First-principles data

TaN [P-62m] by MACE-MPA-0 (machine-learned potential) → volume 11 Å³ per atom [measured: volume = 11.34 Å³/atom (diffraction)]
Na2In2GeS6 [Cc, No. 9], [100] axis strained uniaxially by +1.5% by DFT-PBE → mean electron mass 0.29 electron masses
SrPbTi2O6 [P4mm] by SCAN (remark: doubtful: it includes the strain energy of another functional's geometry) → energy of formation -3.0 eV per atom
ordered PbSe0.5Te0.5 [P3m1, No. 156] by DFT (LDA) (remark: without LO-TO splitting) → top optical phonon 125 cm⁻¹
Al7InN4P4 [Cm, No. 8], +1% (010) biaxial strain by DFT-PBE → energy relative to the unstrained cell 2.251 meV/atom, mean in-plane stress, positive in tension 2.368 GPa
Ta3CB2 [Amm2, No. 38], lattice fixed to that of Ta3CN2 by DFT (r2SCAN) → density of states within about 0.4 eV of the Fermi level 0.419 states/eV per atom
Ag2TaNbO6 [R-3, No. 148] by SevenNet-0 (machine-learned potential) → volume 13 Å³ per atom
ZrSSe, sheet by DFT (LDA) → computed smallest direct gap 0.581 eV
LaAlO3 [I4/mcm, No. 140], [001] axis strained uniaxially by +1% by DFT-PBE → computed band gap 3.5 eV [measured: unstrained LaAlO3 (amorphous): band gap = 5.6 eV]
PtNiSi2 [Pmn21, No. 31], -2.4% (010) biaxial strain by DFT-PBE → lattice constant a 3.437 Å, lattice constant b 5.545 Å, lattice constant c 5.697 Å, density 9.481 g/cm³, mean distance to the nearest neighbour 2.348 Å, shortest distance from Ni to its first shell of neighbours 2.334 Å
HfWO4 [P4/mmm, No. 123] by DFT-PBEsol → density of states within about 0.2 eV of the Fermi level 0.689 states/eV per atom
Ni6InAs [P4/mmm, No. 123], +2.4% (100) biaxial strain by MACE-MPA-0 (machine-learned potential) → volume 12 Å³ per atom
TaZrTi2N4 [C2/m, No. 12] by r²SCAN+D3(BJ) → density of states within about 0.2 eV of the Fermi level 0.401 states/eV per atom
ordered Sn0.5Ge0.5 [I-4m2, No. 119] by DFT (LDA) → density of states within about 0.2 eV of the Fermi level 0.421 states/eV per atom, mean Fermi velocity 12.77 10⁵ m/s
MgCd3Zn3Se7 [R3m], +4.5% biaxial strain in the (0001) plane by DFT (LDA) → volume 26 Å³ per atom
Ag5Pb2O6 [P-31m, No. 162], -0.5% (11-20) biaxial strain by DFT-PBE → lattice constant a 6.043 Å, lattice constant c 6.470 Å, density 8.472 g/cm³, mean distance to the nearest neighbour 2.179 Å, shortest distance from Pb to its first shell of neighbours 2.277 Å, longest distance from Pb to its first shell of neighbours 2.282 Å [measured: unstrained Ag5Pb2O6 (P-31m): a = 5.941, c = 6.435 Å (diffraction)]
BaAl2HfO6 [P4/mmm, No. 123], pressure: 7.5 GPa by revTPSS → volume 10 Å³ per atom
Cr3PtN [Pm-3m], spins ferromagnetic by DFT-PBEsol → energy of formation -0.4 eV per atom
GaVO2Se2 [P-6m2] by DFT (LDA) (remark: doubtful: it includes the strain energy of another functional's geometry) → energy of formation -1.1 eV per atom
Ta2W2HfC5 [C2], at 8 GPa by MACE-MPA-0 (machine-learned potential) → volume 11 Å³ per atom
ordered HgS0.5Se0.5 [Pmc21, No. 26] by PET-OMat-S+D3(BJ) (machine-learned potential) (remark: without LO-TO splitting) → top optical phonon 254 cm⁻¹
In3Al2P2Sb3 [Imm2, No. 44] by DFT (r2SCAN) (remark: doubtful: it includes the strain energy of another functional's geometry) → energy of formation -0.3 eV per atom
ordered WS0.5Se1.5 [P3m1, No. 156], +1% [1-100] uniaxial strain, lateral dimensions fixed by GFN1-xTB (tight binding) → computed band gap 1.4 eV
Li2LaIn [Fm-3m] by DFT (r2SCAN) → energy of formation -0.4 eV per atom
Sr2FeO3Cl [P4/nmm, No. 129], without spin polarization by hybrid DFT (HSE06) → computed band gap 0.0 eV
PbGeMo2Te6 [R3, No. 146], +1% (0001) biaxial strain by rev-vdW-DF2 → density of states within about 0.2 eV of the Fermi level 0.443 states/eV per atom, spin polarisation near the Fermi level 78.97 %, largest spin moment on one atom 1.891 μB, energy relative to the unstrained cell 1.099 meV/atom, mean in-plane stress, positive in tension 0.690 GPa
cubic GeTiO3 by DFT-PBEsol → energy of formation -2.1 eV per atom
W3MoSe6Te2 [Pmm2, No. 25], +2% [001] uniaxial strain, lateral dimensions fixed by DFT (LDA) → computed band gap 0.7 eV
W2MoSi6 [C222], -2% biaxial strain in the (001) plane by RPBE → volume 13 Å³ per atom
ordered GaP0.8Sb0.2 [Imm2, No. 44] by HSE06@PBE → computed smallest direct gap 1.248 eV
Y3In4AlN8 [C222, No. 21] by DFT-PBEsol → longest distance from Al to its first shell of neighbours 2.236 Å
AlIn3N2As2 [Pm], -1.5% uniaxial strain along [100] by DFT-PBEsol → longest distance from Al to its first shell of neighbours 2.021 Å, mean transverse strain 0.519 %